* PbSi3C4 (P-43m): PBE+D3 calculated band gap 2.07 eV
* GeS (P6₃/mmc): rev-vdW-DF2 volume 20.3 Å³ per atom; vs measured: GeS (Pnma): volume = 20.48 Å³/atom (diffraction)
* Ta₃Mo₃ZnGe (R3), +1.6% uniaxial strain along [0001]: GGA-PBE mean transverse strain -0.527 %
* ordered AlP₀.₂₅As₀.₅Sb₀.₂₅ (Pmm2), +3% biaxial strain in the (001) plane: LDA electron effective mass 0.27 electron masses
* Pt₃NiGeSi₃ (Pm): r²SCAN (remark: doubtful: it includes the strain energy of another functional's geometry) formation energy -0.57 eV per atom
* Mn2PBr (Cm), -2% uniaxial strain along [100]: PET-OMat-S (machine-learned potential) (remark: doubtful: it relaxed to a cell whose proportions differ from the given one's by over 8%) energy relative to the unstrained cell 1.270 meV/atom, uniaxial stress, positive in tension -1.186 GPa
* TiTaAl₂ (P4/mmm): GGA-PBE (remark: doubtful) mean Fermi velocity 3.724 10⁵ m/s
* CeHf (R-3m): LDA density of states within about 0.2 eV of the Fermi level 2.454 states/eV per atom, mean Fermi velocity 2.647 10⁵ m/s
* Sr2N (R-3m): r²SCAN density of states within about 0.2 eV of the Fermi level 0.286 states/eV per atom, mean Fermi velocity 5.196 10⁵ m/s
* CaNS₃ (R-3): r²SCAN density of states within about 0.2 eV of the Fermi level 0.139 states/eV per atom
* beta-PtAl: PET-MAD-S 1.6 (machine-learned potential) (remark: without LO-TO splitting) highest zone-center phonon 216 cm⁻¹
* ordered Sn₀.₂₅Si₀.₇₅ (C2): MACE-MPA-0 (machine-learned potential) formation energy 0.24 eV per atom
* Li2ZrWO6 (R3): GGA-PBEsol volume 10.7 Å³ per atom
* ordered Ga₀.₂In₀.₈P (Imm2), at 0.5 GPa: GGA-PBEsol volume 24.1 Å³ per atom
* ordered Si₀.₅Ge₀.₂₅Sn₀.₂₅ (R3m), -0.5% uniaxial strain along [11-20]: GGA-PBE lattice constant a 4.110 Å, lattice constant c 20.34 Å, density 4.156 g/cm³, mean distance to the nearest neighbour 2.471 Å, shortest distance from Ge to its first shell of neighbours 2.414 Å, longest distance from Ge to its first shell of neighbours 2.589 Å
* SrCdF₄ (R-3m), at 4 GPa: GGA-PBEsol calculated band gap 4.23 eV